Computed values

With r²SCAN, we obtain for Hg3Sb2 (space group Pn-3m) a ΔEf of 0.25 eV atom⁻¹.
Calculations on ScLiSTe (space group No. 25) ((001) biaxial strain, ε = -3%) with r2SCAN0 (remark: doubtful: the step to a band edge, which was taken from another method's bands, may not hold here) yield a computed lowest direct bandgap of 1.567 eV.
Calculations on NbTiBa2S6 (space group No. 164) with PET-OMAD-S (machine-learned potential) yield a ΔEf of -1.65 eV atom⁻¹.
With PBEsol+SOC, we obtain for CsCl-type IrLu ((001) biaxial strain, ε = +0.5%) (remark: doubtful) an average DOS within approximately ±0.2 eV of the Fermi level of 0.199 states/eV per atom and an avg. Fermi velocity vF of 2.248 10⁵ m/s.
With rVV10, we obtain for HgPbS2 (space group No. 156) an average volume per atom of 31.3 Å^3/atom.
Calculations on Li2Cr2TeO6 (space group C2/m) with PBE+U yield a maximum site-projected spin moment of 3.710 μ_B.
Calculations on SnMg2GeO6 (space group No. 146) (under biaxial strain of +2% in the (11-20) plane, other dimensions fixed) with PBE+D3(BJ) yield a me* of 0.30 m_e.
Calculations on a freestanding sheet of Sb3GaSe4Te2 (under an in-plane biaxial strain of +3%) with PET-OMAD-S+D3(BJ) (machine-learned potential) yield a lowest zone-center optical phonon frequency (negative if imaginary) of 21.98 cm⁻¹.
Calculations on Si2CGe (space group No. 156) with PBEsol yield an average DOS within approximately ±0.4 eV of the Fermi level of 0.196 states/eV per atom.
With PBE, we obtain for AlSc5N6 (space group No. 12) (-1% axial strain in the [100] direction) an a-axis length of 9.845 Å, a unit-cell parameter b of 4.492 Å, a c lattice constant of 6.294 Å, a crystallographic density Dx of 4.214 g cm⁻³, an average distance from each atom to its closest neighbor of 2.177 Å and a minimum first-shell coordination distance d_min of Sc of 2.192 Å.
With LDA, we obtain for CdRbGeAs2 (space group No. 2) a computed lowest direct bandgap of 0.623 eV.
With r²SCAN, we obtain for Co2Cr3LiO8 (space group No. 160) a maximum site-projected spin moment of 2.750 μ_B.
With PET-MAD-S 1.6+D3(BJ) (machine-learned potential), we obtain for AlB7N8 (space group No. 25) an average volume per atom of 10.1 Å^3/atom.
With PBE, we obtain for Fe3Pt6Ni2Ag (space group C2/m) (+1.2% biaxial strain in the (010) plane) a computed band gap Eg of 0.00 eV.
With PBEsol, we obtain for VTi3Si4 (space group No. 6) (at p = 10 GPa) a computed band gap Eg of 0.00 eV.
With HSE06@PBE, we obtain for a freestanding sheet of SnSiS2Se2 (under an in-plane biaxial strain of +2.4%) (remark: doubtful) an E_vac − E_CBM of 5.46 eV.
With PBE, we obtain for Ni2Ge (space group P63/mmc) an a-axis length of 4.028 Å, a c lattice constant of 5.092 Å, a crystallographic density Dx of 8.821 g cm⁻³, an average distance from each atom to its closest neighbor of 2.399 Å, a minimum first-shell coordination distance d_min of Ni of 2.325 Å and a longest Ni–neighbour distance in the first coordination sphere of 2.651 Å. Experimentally, it has a = 3.934, c = 5.056 Å (B8_1).
With r2SCAN+D3(BJ), we obtain for Al5In2PAs6 (space group No. 8) (+3.6% [100]/[010] shear strain) a computed lowest direct bandgap of 1.699 eV.
Calculations on rock-salt lithium chloride ((001) biaxial strain, ε = +1%) with HSE06@PBE yield a computed lowest direct bandgap of 7.708 eV. Measurements on unstrained LiCl (Fm-3m) find a band gap of 9.5 eV (approximate, exciton absorption not clearly separated, optical absorption).
Calculations on SnNbO4 (space group No. 65) with PBEsol yield a longest Nb–neighbour distance in the first coordination sphere of 2.068 Å.
Calculations on rock-salt hafnium(IV) carbide (space group No. 225) (under biaxial strain of +2% in the (001) plane, other dimensions fixed) with RPBE yield an average DOS within approximately ±0.2 eV of the Fermi level of 0.139 states/eV per atom, a strain energy per atom of 17.67 meV atom⁻¹ and a mean in-plane stress σ∥ (positive = tensile) of 10.51 GPa.
Calculations on Al2Ga6TeSe7 (space group No. 156) ((10-10) biaxial strain, ε = +1%) with PBEsol+D3(BJ) yield a hole effective mass (harmonic mean over directions) of 0.262 m_e.
With PBEsol, we obtain for Ga3P2As (space group Imm2) (remark: without LO-TO splitting) a maximum zone-center phonon frequency (no LO-TO splitting) of 370 cm⁻¹.
Calculations on ZnRb2SeSO6 (space group No. 166) with r²SCAN yield a me* of 0.60 m_e.
Calculations on AgNa2I3 (space group No. 164) ((0001) biaxial strain, ε = +1.6%) with r²SCAN (remark: without LO-TO splitting) yield a maximum zone-center phonon frequency (no LO-TO splitting) of 171 cm⁻¹.
With PBEsol, we obtain for TiCoCuAl (space group P4mm) (+1% uniaxial strain along [100]) an average volume per atom of 12.7 Å^3/atom.
Calculations on NbTaRb2O6 (space group No. 225) with HSE06@PBE yield a computed band gap Eg of 3.52 eV.
Calculations on tetragonal strontium acetylide with MACE-MPA-0 (machine-learned potential) yield a C44 of 1.82 GPa and a νH of 0.363.
Calculations on silicon(IV) oxide (space group No. 20) (+2% axial strain in the [001] direction) with HSE06@PBE yield a computed lowest direct bandgap of 7.479 eV. Experiment gives unstrained SiO2 (P42/mnm) an optical gap of 8.75 eV (single crystal, 290 K, optical absorption threshold).
Calculations on HfAlC2 (space group R-3m) with PW91 yield an average DOS within approximately ±0.2 eV of the Fermi level of 0.527 states/eV per atom and an avg. Fermi velocity vF of 4.585 10⁵ m/s.
Calculations on a sheet of CoIrCl6 (+2.25% biaxial strain in its plane) with HSE03 yield an E_vac − E_VBM of 7.36 eV.
With PBEsol, we obtain for PtSnS2Te2 (space group No. 10) a longest S–neighbour distance in the first coordination sphere of 2.655 Å.